Calculations on TiNbCN (P4/mmm) with PET-MAD-S 1.6 (machine-learned potential) yield a Hill-averaged shear modulus GH of 163.0 GPa, a VRH Young's modulus of 402.5 GPa, an elastic stiffness constant C11 of 451.0 GPa, an elastic stiffness constant C12 of 193.1 GPa, an elastic stiffness constant C13 of 100.1 GPa and an elastic stiffness constant C33 of 586.7 GPa. When TiNbCN (alloy, Fm-3m) is measured, the Young's modulus is 460 GPa (sound velocity).
Calculations on HfTiB4 (Immm) with PET-OMAD-S (machine-learned potential) yield a Hill-averaged shear modulus GH of 224.2 GPa, a VRH Young's modulus of 510.5 GPa, a highest zone-center phonon frequency of the computed cell of 829.1 cm⁻¹, an energy of mixing ΔE_mix (reference states: TiB2 and HfB2, both in space group P6/mmm) of 23.66 meV atom⁻¹, a Poisson's ratio (Voigt–Reuss–Hill average) of 0.139 and a longitudinal acoustic velocity (polycrystalline average) of 8.082 km s⁻¹.
Calculations on TaMoN2 (No. 164) with SevenNet-l3i5 (machine-learned potential) yield a Hill-averaged shear modulus GH of 78.76 GPa, a VRH Young's modulus of 212.7 GPa, an elastic stiffness constant C11 of 378.6 GPa, an elastic stiffness constant C12 of 228.9 GPa, an elastic stiffness constant C13 of 111.7 GPa and an elastic stiffness constant C33 of 471.3 GPa.
Calculations on Y2TaNbO8 (P2) with SevenNet-0+D3(BJ) (machine-learned potential) yield a Hill-averaged shear modulus GH of 63.20 GPa, a VRH Young's modulus of 165.3 GPa, a highest zone-center phonon frequency of the computed cell of 782.3 cm⁻¹, an energy of mixing ΔE_mix (reference states: YNbO4 and YTaO4, both in space group P2/c) of 0.738 meV atom⁻¹, a Poisson's ratio (Voigt–Reuss–Hill average) of 0.307 and a longitudinal acoustic velocity (polycrystalline average) of 5.929 km s⁻¹.
Calculations on SnSi2GeO8 (No. 6) with SevenNet-0 (machine-learned potential) yield a Hill-averaged shear modulus GH of 131.8 GPa, a VRH Young's modulus of 335.2 GPa, a highest zone-center phonon frequency of the computed cell of 861.0 cm⁻¹ and an energy of mixing ΔE_mix (reference states: SnSi3O8 and SnGe3O8, both in space group P2/m) of 14.47 meV atom⁻¹.
Calculations on Sc2TaNbN4 (No. 187) with PET-MAD-S 1.6 (machine-learned potential) yield a Hill-averaged shear modulus GH of 186.1 GPa, a VRH Young's modulus of 447.1 GPa, an elastic stiffness constant C11 of 501.9 GPa, an elastic stiffness constant C12 of 128.0 GPa, an elastic stiffness constant C13 of 122.5 GPa and an elastic stiffness constant C33 of 495.1 GPa.
Calculations on YScGeSiO7 (P1) with MACE-MPA-0+D3(BJ) (machine-learned potential) yield a Hill-averaged shear modulus GH of 53.00 GPa, a VRH Young's modulus of 140.4 GPa, a highest zone-center phonon frequency of the computed cell of 935.9 cm⁻¹, an energy of mixing ΔE_mix (reference states: Sc2GeSiO7 and Y2GeSiO7, both in space group Cm) of -4.499 meV atom⁻¹, a Poisson's ratio (Voigt–Reuss–Hill average) of 0.325 and a longitudinal acoustic velocity (polycrystalline average) of 7.064 km s⁻¹.
With Stillinger-Weber (force field), we obtain for Hg2Zn3S4Se (Imm2) a Hill-averaged shear modulus GH of 23.16 GPa, a VRH Young's modulus of 62.95 GPa, a Poisson's ratio (Voigt–Reuss–Hill average) of 0.359, a longitudinal acoustic velocity (polycrystalline average) of 4.202 km s⁻¹, an aggregate shear-wave velocity VS of 1.971 km s⁻¹ and a θD^el of 234.3 K.
Calculations on ordered Ta0.5Nb0.5C (No. 5) with PET-OMat-S (machine-learned potential) yield a Hill-averaged shear modulus GH of 124.2 GPa, a VRH Young's modulus of 320.2 GPa, a highest zone-center phonon frequency of the computed cell of 750.5 cm⁻¹, a Poisson's ratio (Voigt–Reuss–Hill average) of 0.289, a longitudinal acoustic velocity (polycrystalline average) of 6.460 km s⁻¹ and an aggregate shear-wave velocity VS of 3.519 km s⁻¹.
With MACE-MPA-0+D3(BJ) (machine-learned potential), we obtain for In2AlGaO6 (No. 8) a Hill-averaged shear modulus GH of 45.29 GPa, a VRH Young's modulus of 123.7 GPa, a highest zone-center phonon frequency of the computed cell of 741.3 cm⁻¹ and an energy of mixing ΔE_mix (reference states: InGaO3 and InAlO3, both in space group Cm) of -7.751 meV atom⁻¹.
Calculations on Ta2NbC3 (No. 71) with PET-OMat-S (machine-learned potential) yield a Hill-averaged shear modulus GH of 173.8 GPa, a VRH Young's modulus of 438.6 GPa and a Poisson's ratio (Voigt–Reuss–Hill average) of 0.262.
Calculations on Au (Fm-3m) with EAM (force field) yield a Hill-averaged shear modulus GH of 27.53 GPa, a VRH Young's modulus of 78.30 GPa, an elastic stiffness constant C11 of 186.5 GPa, an elastic stiffness constant C12 of 157.5 GPa, an elastic stiffness constant C44 of 42.21 GPa and a Poisson's ratio (Voigt–Reuss–Hill average) of 0.422. Experiment gives it a shear modulus of 28.5 GPa (fcc), a Young's modulus of 81 GPa (hard), a C11 of 187 GPa (single crystal, 298 K), a C12 of 163 GPa (fcc, 298 K), a C44 of 42 GPa (fcc) and a Poisson's ratio of 0.42 (hard drawn).
With PET-OMat-S (machine-learned potential), we obtain for Ag2As2S3Te2Se (No. 8) a Hill-averaged shear modulus GH of 5.54 GPa, a VRH Young's modulus of 14.17 GPa and a highest zone-center phonon frequency of the computed cell of 351.1 cm⁻¹.
Calculations on NbVN2 (No. 174) with PET-MAD-S 1.6 (machine-learned potential) yield a Hill-averaged shear modulus GH of 183.5 GPa, a VRH Young's modulus of 455.5 GPa, an elastic stiffness constant C11 of 525.5 GPa, an elastic stiffness constant C12 of 205.9 GPa, an elastic stiffness constant C13 of 135.8 GPa and an elastic stiffness constant C33 of 635.5 GPa.
Calculations on InSn3 (I4/mmm) with PET-OMAD-S (machine-learned potential) yield a Hill-averaged shear modulus GH of 7.80 GPa, a VRH Young's modulus of 22.27 GPa, an elastic stiffness constant C11 of 58.65 GPa, an elastic stiffness constant C12 of 48.44 GPa, an elastic stiffness constant C13 of 49.68 GPa and an elastic stiffness constant C33 of 51.29 GPa.
Calculations on PbGeC2 (No. 156) with PET-MAD-S 1.6+D3(BJ) (machine-learned potential) yield a Hill-averaged shear modulus GH of 80.87 GPa, a VRH Young's modulus of 198.4 GPa, an elastic stiffness constant C11 of 238.3 GPa, an elastic stiffness constant C12 of 67.77 GPa, an elastic stiffness constant C13 of 48.43 GPa and an elastic stiffness constant C33 of 285.4 GPa.
With PET-MAD-S 1.6 (machine-learned potential), we obtain for Nb4TaC3N2 (No. 38) a Hill-averaged shear modulus GH of 135.8 GPa, a VRH Young's modulus of 344.5 GPa, a highest zone-center phonon frequency of the computed cell of 579.6 cm⁻¹ and an energy of mixing ΔE_mix (reference states: Nb4TaN5 and Nb4TaC5, both in space group Amm2) of -60.72 meV atom⁻¹.
With PBEsol, we obtain for In3PAsSb (P3m1) (remark: doubtful) a Hill-averaged shear modulus GH of 21.43 GPa, a VRH Young's modulus of 56.60 GPa, an elastic stiffness constant C11 of 82.34 GPa, an elastic stiffness constant C12 of 43.02 GPa, an elastic stiffness constant C13 of 30.63 GPa and an elastic stiffness constant C33 of 100.4 GPa.
With PET-OMat-S (machine-learned potential), we obtain for ordered Co2As0.75P0.25 (No. 6) a Hill-averaged shear modulus GH of 54.34 GPa, a VRH Young's modulus of 146.9 GPa, a highest zone-center phonon frequency of the computed cell of 420.6 cm⁻¹ and an energy of mixing ΔE_mix (reference states: Co2P and Co2As, both in space group Pnma) of 0.607 meV atom⁻¹.
With MACE-MPA-0 (machine-learned potential), we obtain for YTaO4 (No. 4) a Hill-averaged shear modulus GH of 76.67 GPa, a VRH Young's modulus of 197.9 GPa and a highest zone-center phonon frequency of the computed cell of 761.5 cm⁻¹. When YTaO4 (P2/c) is measured, the Young's modulus is 182 GPa (film, nanoindentation).
With MACE-MPA-0 (machine-learned potential), we obtain for PtPdGeSi (Pmn21) a Hill-averaged shear modulus GH of 50.37 GPa, a VRH Young's modulus of 135.3 GPa, a Poisson's ratio (Voigt–Reuss–Hill average) of 0.343, a longitudinal acoustic velocity (polycrystalline average) of 4.461 km s⁻¹, an aggregate shear-wave velocity VS of 2.182 km s⁻¹ and a θD^el of 290.9 K.
Calculations on Ga5AlPN2As3 (No. 6) with PET-MAD-S 1.6 (machine-learned potential) yield a Hill-averaged shear modulus GH of 51.85 GPa, a VRH Young's modulus of 130.5 GPa, a highest zone-center phonon frequency of the computed cell of 528.6 cm⁻¹, an energy of mixing ΔE_mix (reference states: Ga5AlP3As3 and Ga5AlN3As3, both in space group Pm) of 74.14 meV atom⁻¹, a Poisson's ratio (Voigt–Reuss–Hill average) of 0.259 and a calculated Vickers hardness (empirical relation) of 7.829 GPa.
With PET-OMAD-S (machine-learned potential), we obtain for ordered Zn0.25Cd0.75Te (No. 221) a Hill-averaged shear modulus GH of 21.81 GPa, a VRH Young's modulus of 58.37 GPa, a highest zone-center phonon frequency of the computed cell of 142.3 cm⁻¹, a Poisson's ratio (Voigt–Reuss–Hill average) of 0.338, a longitudinal acoustic velocity (polycrystalline average) of 3.498 km s⁻¹ and an aggregate shear-wave velocity VS of 1.731 km s⁻¹.
Calculations on IrNiSi2 (No. 26) with PET-OMat-S (machine-learned potential) yield a Hill-averaged shear modulus GH of 81.90 GPa and a VRH Young's modulus of 214.2 GPa.
Calculations on wurtzite GaP (No. 186) with MACE-MPA-0 (machine-learned potential) yield a Hill-averaged shear modulus GH of 42.13 GPa, a VRH Young's modulus of 107.7 GPa, an elastic stiffness constant C11 of 134.2 GPa, an elastic stiffness constant C12 of 55.74 GPa, an elastic stiffness constant C13 of 41.74 GPa and an elastic stiffness constant C33 of 186.4 GPa. Measurements on GaP (zincblende, F-43m) find a shear modulus of 58 GPa (isotropic polycrystal average) and a Young's modulus of 142.9 GPa (isotropic polycrystal average).
With MACE-MPA-0+D3(BJ) (machine-learned potential), we obtain for La4SeSO12 (No. 5) a Hill-averaged shear modulus GH of 40.43 GPa, a VRH Young's modulus of 108.5 GPa, a highest zone-center phonon frequency of the computed cell of 1065 cm⁻¹, an energy of mixing ΔE_mix (reference states: La2SO6 and La2SeO6, both in space group C2/c) of 3.061 meV atom⁻¹, a Poisson's ratio (Voigt–Reuss–Hill average) of 0.342 and a longitudinal acoustic velocity (polycrystalline average) of 5.451 km s⁻¹.
Calculations on HgInAlO4 (No. 160) with MACE-MPA-0 (machine-learned potential) yield a Hill-averaged shear modulus GH of 33.42 GPa, a VRH Young's modulus of 92.84 GPa, an elastic stiffness constant C11 of 186.6 GPa, an elastic stiffness constant C12 of 101.3 GPa, an elastic stiffness constant C13 of 106.6 GPa and an elastic stiffness constant C33 of 270.2 GPa.
With MACE-MPA-0 (machine-learned potential), we obtain for Ge7Si5 (No. 156) a Hill-averaged shear modulus GH of 47.31 GPa, a VRH Young's modulus of 118.3 GPa, an elastic stiffness constant C11 of 142.7 GPa, an elastic stiffness constant C12 of 51.84 GPa, an elastic stiffness constant C13 of 35.62 GPa and an elastic stiffness constant C33 of 178.6 GPa.
Calculations on Ti2TaNi3Ge3 (No. 38) with PET-OMat-S (machine-learned potential) yield a Hill-averaged shear modulus GH of 67.86 GPa, a VRH Young's modulus of 178.8 GPa, a highest zone-center phonon frequency of the computed cell of 297.8 cm⁻¹, a Poisson's ratio (Voigt–Reuss–Hill average) of 0.317, a longitudinal acoustic velocity (polycrystalline average) of 5.378 km s⁻¹ and an aggregate shear-wave velocity VS of 2.783 km s⁻¹.
Calculations on Mn2SbBi (P-6m2) with SevenNet-0 (machine-learned potential) yield a Hill-averaged shear modulus GH of 26.13 GPa, a VRH Young's modulus of 66.71 GPa, an elastic stiffness constant C11 of 76.23 GPa, an elastic stiffness constant C12 of 40.55 GPa, an elastic stiffness constant C13 of 30.00 GPa and an elastic stiffness constant C33 of 94.87 GPa.
Calculations on diamond-cubic Ge with LDA yield a Hill-averaged shear modulus GH of 55.90 GPa, a VRH Young's modulus of 133.8 GPa, an elastic stiffness constant C11 of 129.4 GPa, an elastic stiffness constant C12 of 45.57 GPa, an elastic stiffness constant C44 of 67.81 GPa and a Poisson's ratio (Voigt–Reuss–Hill average) of 0.197. When it is measured, the shear modulus is 53.82 GPa (cubic, 298 K), the Young's modulus is 138 GPa, the C11 is 129 GPa (diamond), the C12 is 48.3 GPa (single crystal, 298 K, adiabatic), the C44 is 66.7 GPa (300 K) and the Poisson's ratio is 0.27 (diamond, 300 K).
With PBEsol, we obtain for cubic perovskite BaSnO3 a Hill-averaged shear modulus GH of 97.00 GPa, a VRH Young's modulus of 239.5 GPa, an elastic stiffness constant C11 of 281.6 GPa, an elastic stiffness constant C12 of 84.85 GPa and an elastic stiffness constant C44 of 96.11 GPa. Measurements on it find a shear modulus of 99.9 GPa (ceramic, 298 K, 95% dense) and a Young's modulus of 244 GPa (ceramic, 298 K, 95% dense).